Simulation summary

In experiments on Fe (Fm-3m), the volume is 11.58 Å³/atom (diffraction).
Q: What does DFT-PBEsol give for cubic Fe in #225 (remark: doubtful)?
A: The V/N is 10 A^3/atom.